Simulation summary

compound & symmetry & system & experiment & method & remark & result \\
\hline
Ti3Sn & Pm-3m, no. 221 & +1.6% equibiaxial strain in (001), other strain components zero & - & SevenNet-0 (machine-learned potential) & - & strain-induced change in total energy 6.176 meV per atom; ⟨σ_∥⟩ (tension positive) 3.326 GPa \\
V2C & I4/mcm & on the lattice of V2B & - & WC & - & density of states N(E) averaged over approximately E_F ± 0.2 eV 0.565 states/eV per atom \\
Cr2MoMnO8 & Cm, no. 8 & - & - & PBEsol & - & ΔH_f -1.85 eV atom⁻¹ \\
Ni3Se2 & Cmcm, no. 63 & in the unit cell of Ni3Te2 & - & r2SCAN & - & computed energy band gap 0.00 eV \\
MgIn2O4 & Cmce, no. 64 & - & - & PBEsol & - & m_h* (harmonic average over directions) 0.466 mₑ \\
La2InO2 & I4/mmm & - & - & HSEsol+SOC & - & mean atomic volume 23.8 Å3/atom \\
InB6As7 & R3, no. 146 & - & - & PET-OMat-S (machine-learned potential) & - & lowest Γ-point phonon frequency excluding acoustic modes (imaginary reported as negative) 109.1 1/cm \\
Zr2CoNiSi2 & C2/m, no. 12 & - & - & PET-OMat-S (machine-learned potential) & - & mean atomic volume 14.9 Å3/atom \\
Fe2Pt2PdMn2Ni & C2/m, no. 12 & - & - & PET-OMat-S (machine-learned potential) & - & mean atomic volume 13.7 Å3/atom \\
Lu2Hf2O7 & C2/m, no. 12 & - & - & PBEsol & - & ΔH_f -3.55 eV atom⁻¹ \\
In6GaN7 & R3 & -1.2% uniaxial strain along [1-100] & - & GFN1-xTB (tight binding) & - & strain-induced change in total energy 0.683 meV per atom; σ_uniaxial (tensile > 0) -1.098 GPa \\
Ti2SnSe6 & P-31m & at 0.5 GPa & - & r2SCAN+D3(BJ) & - & lattice parameter a 6.343 Å; c-axis lattice parameter 5.972 Å; density 5.493 g/cm³; nearest-neighbor distance averaged over all atoms 2.582 Å; minimum first-shell distance around Se 2.568 Å; longest center-to-vertex distance in the Se coordination polyhedron 2.690 Å \\
NbAs2 & C2/m & - & band gap = 0 eV (a metal, no gap) & LC-ωPBE & - & computed energy band gap 2.70 eV \\
Mg3Pt4Ga & P4/mmm, no. 123 & - & - & r2SCAN & - & lowest Γ-point phonon frequency excluding acoustic modes (imaginary reported as negative) 50.20 1/cm \\
Sn2Pb2GeSTe4 & Imm2, no. 44 & +1% equibiaxial strain in (001), other strain components zero & - & r2SCAN & - & computed energy band gap 0.77 eV \\
LaNiSn2 & Cmcm & +1.6% biaxial strain in the (001) plane & - & PET-OMat-S (machine-learned potential) & - & strain-induced change in total energy 4.560 meV per atom; ⟨σ_∥⟩ (tension positive) 1.879 GPa \\
SbTiO3 & R3m, no. 160 & - & - & MACE-MPA-0 (machine-learned potential) & without LO-TO splitting & ω_max(Γ) 439 1/cm \\
NbSi3C4 & R3m, no. 160 & - & - & LDA & - & density of states N(E) averaged over approximately E_F ± 0.2 eV 0.400 states/eV per atom \\
Bi2SbS2 & C2/m, no. 12 & in the unit cell of Bi2AsS2 & - & LDA & - & density of states N(E) averaged over approximately E_F ± 0.2 eV 0.066 states/eV per atom \\
Pb4MnSe4Te & I-4, no. 82 & - & - & LDA & - & maximum site-projected spin moment 4.037 μB \\
TaRu4Ge3 & I4/mmm & - & - & PET-OMat-S (machine-learned potential) & - & C44 54.20 GPa; Poisson's ratio (Voigt–Reuss–Hill average) 0.375; longitudinal sound speed in the polycrystalline material 4.988 km/s; aggregate shear-wave velocity V_S 2.230 km/s; Debye temperature derived from elastic moduli 306.8 K \\
RbNaAuBr4 & Pmmm, no. 47 & - & - & PBEsol & - & computed energy band gap 0.00 eV \\
Pt7Al & Fm-3m & +2% uniaxial strain along [111] & - & r2SCAN & - & lattice parameter a 7.856 Å; density 19.08 g/cm³; nearest-neighbor distance averaged over all atoms 2.753 Å; minimum first-shell distance around Pt 2.753 Å; longest center-to-vertex distance in the Pt coordination polyhedron 2.802 Å; mean ε_trans -0.671 % \\
Pt2NiAgCo8 & P2/m, no. 10 & +2% [010] uniaxial strain, lateral dimensions fixed & - & BEEF-vdW & - & density of states N(E) averaged over approximately E_F ± 0.4 eV 1.089 states/eV per atom; spin polarisation near the Fermi level -70.90 %; maximum site-projected spin moment 1.762 μB \\